Calculated properties

PBE predicts that Ga2AlSbAs2 (space group P3m1, #156) (uniaxial [11-20] strain of -2%) (remark: without LO-TO splitting) has a maximum zone-center phonon frequency (no LO-TO splitting) of 356 cm⁻¹.
PBE+D3(BJ) gives 1T-HfS2 (space group P-3m1, #164) (uniaxial [1-100] strain of -2%) (remark: without LO-TO splitting) a maximum zone-center phonon frequency (no LO-TO splitting) of 335 cm⁻¹. Measurements on unstrained HfS2 (1T, P-3m1) find a highest zone-centre phonon of 340.2 cm⁻¹ (300 K, Raman scattering).
SCAN predicts that BaSb2 (barium antimonide) (space group P21/m, #11) has a calculated bandgap energy of 0.00 eV.
PET-OMAD-S (machine-learned potential) predicts that LiNiO6Cl (space group P312, #149) has an atomic volume of 9.6 Å^3/atom.
SCAN predicts that rock salt ZrC has a Hill-averaged Poisson ratio of 0.203, a polycrystalline P-wave velocity of 8.367 km s⁻¹, a polycrystalline shear wave velocity of 5.109 km s⁻¹ and a Debye temperature Θ_D from the average sound velocity of 713.8 K. As measured, it has a Poisson's ratio of 0.192, a longitudinal speed of sound of 8.24 km/s (298 K) and a Debye temperature of 700 K (from elastic constants, per gram-atom of alloy).
HSE06 predicts that HfMoTi2O8 (hafnium molybdenum titanium oxide) (space group Cmmm, #65) has a max. atomic spin moment m_s of 1.044 μB.
PBEsol predicts that YGaSc2Al2N6 (space group C2) (at 2 GPa) has a hole conductivity effective mass (directional harmonic mean) of 0.465 m_0.
PET-MAD-S 1.6 (machine-learned potential) gives Ta3NbO10 (space group Pmm2) (+1% biaxial strain in the (001) plane) an atomic volume of 12.6 Å^3/atom.
PBEsol predicts that MnP-type NiSi (space group Pnma) (+1.6% biaxial strain in the (001) plane, other dimensions held) has a calculated bandgap energy of 0.00 eV. Experimentally, unstrained NiSi (Pnma) has a band gap of 0 eV (a metal, no gap).
PBE predicts that BaSc2SnO6 (barium scandium tin oxide) (space group R32, #155) (remark: doubtful) has a hole conductivity effective mass (directional harmonic mean) of 1.871 m_0.
PBE predicts that EuBi2O4Cl (space group P4/mmm, #123) (in the EuBi2O4Br lattice) has a mean nearest-neighbor separation of 2.446 Å and an average distance from the Cl site to its 20 nearest neighbors of 3.720 Å.
PBEsol predicts that SnGe2Se3 (space group Cm) has an average distance from the Se site to its 6 nearest neighbors of 2.868 Å.